Calculated properties

Q: What does hybrid DFT (HSE06) give for SnBi2Se4 [R-3m, No. 166]?
A: The theoretical least direct gap is 0.57 eV.

Q: What does HSEsol give for smithsonite (ZnCO3) [R-3c, No. 167]?
A: The theoretical least direct gap is 6.84 eV, the density is 4.56 g/cm³ and the energy above competing phases is -150 meV/atom.
When it is measured, the density is 4.4 g/cm³ (smithsonite).

Task: estimate the hybrid DFT (HSE06) result for Bi2PdCs2 [Cmcm, No. 63].
Answer: theoretical least direct gap 1.30 eV and theoretical band gap with spin-orbit coupling 0.85 eV

Task: estimate the hybrid DFT (HSE06) result for ZnBF5 [C2/c, No. 15].
Answer: theoretical least direct gap 7.84 eV

Q: What does hybrid DFT (HSE06) give for ZnCu2SiTe2S2 [C2, No. 5]?
A: The theoretical least direct gap is 1.63 eV and the theoretical band gap with spin-orbit coupling is 1.53 eV.

Q: What does hybrid DFT (HSE06) give for X2-Y2SiO5 [C2/c, No. 15]?
A: The theoretical least direct gap is 6.51 eV and the theoretical band gap with spin-orbit coupling is 6.51 eV.
As measured, it has an optical gap of 6.69 eV (8 K).

Task: estimate the hybrid DFT (HSE06) result for ZnSr2TeO6 [C2/m, No. 12].
Answer: theoretical least direct gap 3.51 eV and theoretical band gap with spin-orbit coupling 3.52 eV
In experiments on ZnSr2TeO6 (C2/m), the band gap is 4.14 eV (powder, 298 K, diffuse reflectance).

Task: estimate the hybrid DFT (HSE06) result for NaCsS [P4/nmm, No. 129].
Answer: theoretical least direct gap 3.73 eV

Task: estimate the hybrid DFT (HSE06) result for In2SeS [P3m1].
Answer: theoretical least direct gap 2.02 eV

Q: What does HSE06+D3 give for Bi2Sb2Te3Se3 [R3m, No. 160]?
A: The theoretical least direct gap is 0.37 eV, the theoretical band gap with spin-orbit coupling is 0.19 eV, the density is 7.40 g/cm³ and the energy above competing phases is 1 meV/atom.

Task: estimate the hybrid DFT (HSE06) result for VGaF6 [R-3, No. 148].
Answer: theoretical least direct gap 3.77 eV and theoretical band gap with spin-orbit coupling 3.73 eV

Task: estimate the hybrid DFT (HSE06) result for AgCuZnSnSe4 [I-4].
Answer: theoretical least direct gap 0.97 eV and theoretical band gap with spin-orbit coupling 0.89 eV
Experiment gives AgCuZnSnSe4 (alloy, I-4) a band gap of 1.12 eV (film).

Q: What does hybrid DFT (HSE06) give for Ga2Cu2Se3S [C2, No. 5]?
A: The theoretical least direct gap is 1.54 eV.
Experimentally, CuGaS0.5Se1.5 (alloy, I-42d) has a band gap of 1.87 eV (experimental value quoted from Samanta).

Q: What does hybrid DFT (HSE06) give for cubic perovskite CaCsCl3 [Pm-3m, No. 221]?
A: The theoretical least direct gap is 7.06 eV.

Task: estimate the hybrid DFT (HSE06) result for Ca2NF [I41/amd].
Answer: theoretical least direct gap 3.11 eV, density 3.04 g/cm³ and energy above competing phases -58 meV/atom

Task: estimate the hybrid DFT (HSE06) result for SnZrO4 [P2/c, No. 13].
Answer: theoretical least direct gap 5.42 eV

Task: estimate the hybrid DFT (HSE06) result for Ta2Cd4O9 [P-3c1, No. 165].
Answer: theoretical least direct gap 3.94 eV

Q: What does hybrid DFT (HSE06) give for Mg2Si2AsP3 [C2, No. 5]?
A: The theoretical least direct gap is 1.90 eV and the theoretical band gap with spin-orbit coupling is 1.89 eV.

Task: estimate the hybrid DFT (HSE06) result for Tl2SbAsO6 [R3, No. 146].
Answer: theoretical least direct gap 3.37 eV

Task: estimate the hybrid DFT (HSE06) result for HgZn3Se4 [P-43m].
Answer: theoretical least direct gap 1.66 eV

Task: estimate the hybrid DFT (HSE06) result for Pd(BF4)F [P4/n].
Answer: theoretical least direct gap 3.33 eV

Q: What does hybrid DFT (HSE06) give for TiSrSi2O7 [Cmcm, No. 63]?
A: The theoretical least direct gap is 5.82 eV.

Q: What does hybrid DFT (HSE06) give for PrKSiSe4 [P21, No. 4] (remark: 4f levels left out)?
A: The theoretical least direct gap is 3.09 eV and the theoretical band gap with spin-orbit coupling is 2.95 eV.

Task: estimate the hybrid DFT (HSE06) result for RuSi4P4 [P1, No. 1].
Answer: theoretical least direct gap 2.42 eV and theoretical band gap with spin-orbit coupling 2.21 eV
Experiment gives it a band gap of 1.9 eV (powder, diffuse reflectance).

Task: estimate the hybrid DFT (HSE06) result for Mg4TeSe3 [R-3m].
Answer: theoretical least direct gap 2.10 eV and theoretical band gap with spin-orbit coupling 0.83 eV

Q: What does hybrid DFT (HSE06) give for brannerite-type ZnV2O6 [C2/m]?
A: The theoretical least direct gap is 3.82 eV.
When ZnV2O6 (C2/m) is measured, the smallest direct gap is 2.6 eV (powder, diffuse reflectance).

Task: estimate the hybrid DFT (HSE06) result for rock salt MgS.
Answer: theoretical least direct gap 4.82 eV

Q: What does hybrid DFT (HSE06) give for Nd3SbO7 [Cmcm, No. 63] (remark: 4f levels left out)?
A: The theoretical least direct gap is 4.86 eV and the theoretical band gap with spin-orbit coupling is 4.59 eV.

Task: estimate the hybrid DFT (HSE06) result for alpha-GaLiO2.
Answer: theoretical least direct gap 6.08 eV and theoretical band gap with spin-orbit coupling 5.88 eV
When GaLiO2 (Pna21) is measured, the band gap is 5.6 eV (powder, optical band gap). When GaLiO2 (orthorhombic, Pna21) is measured, the band gap is 5.6 eV.

Q: What does hybrid DFT (HSE06) give for PbP7 [P21/c, No. 14]?
A: The theoretical least direct gap is 1.70 eV.

Task: estimate the r2SCAN0 result for SnSiO3 [P2/c, No. 13].
Answer: theoretical least direct gap 4.25 eV, density 4.40 g/cm³ and energy above competing phases 64 meV/atom

Task: estimate the hybrid DFT (HSE06) result for BaLiP [P63/mmc, No. 194].
Answer: theoretical least direct gap 1.68 eV and theoretical band gap with spin-orbit coupling 1.64 eV